At the GGA-PBEsol level, a Na-for-Nb substitution (NaNb) in cubic Nb3Sn (1 in 24) shows an energy of substitution of 1.9 eV. At the LDA level, a neutral Ga vacancy (site 5 of 8) in Ga4P3As (R3m) (48-atom cell) (remark: doubtful) shows a total magnetic moment per cell of 0.003 μ_B and a maximum local spin moment of 0.000 μ_B. At the HSE level, a (110) film of Nb8Mo (about 14 Å thick) shows a WF of 4.7 eV. According to rVV10, an As-for-Se substitution (AsSe) (site 1 of 2) in Ta2WSe2Te4 (P3m1) (1 in 8) (remark: doubtful: the cells may differ in a second way, such as a distortion that only some of them made, so their differences needn't come from the stated change) has a N(E) within ~0.4 eV of E_F of 0.638 states/eV per atom. According to HSE12s, a 2D sheet of CdGeBr4 (C2/m) (1 layer) has an ionisation energy of 7.1 eV. According to HSE, the (010) surface of FeSeS (P21/c) (13.8 Å film) has a calculated E_g (direct) of 2.045 eV. At the N12 level, Cd2Hg4Zn6Te3Se9 (Fmm2) (remark: doubtful: it includes the strain energy of another functional's geometry) shows a formation energy per atom of -0.4 eV/atom. According to LDA, a neutral missing Se atom (VSe) (next to 1 Ge, 2 In and 1 Sn) in SnGeIn4Se8 (R3m) (28-atom cell, from the pure elements) (remark: doubtful: it includes the strain energy of another functional's geometry) has a formation energy of 1.1 eV. According to HSE, the (110) facet of HfO2 (C2/m) (8.9 Å film) has a calculated E_g (direct) of 6.221 eV. As measured, bulk HfO2 (monoclinic, P21/c) has a smallest direct gap of 5.61 eV (powder, 300 K, diffuse reflectance). According to r²SCAN, a neutral missing Pd atom (VPd) in La3Pd (Cmcm) (24-atom cell, Pd-rich) has a formation energy of 2.0 eV. According to HSE, the (11-20) surface of CsAcS2 (R-3m) (6.6 Å film) has an ionisation energy of 4.2 eV. According to HSE, Sr3IrO6 (C2/m) has a Sr–neighbour distance averaged over the 5 closest atoms of 2.509 Å.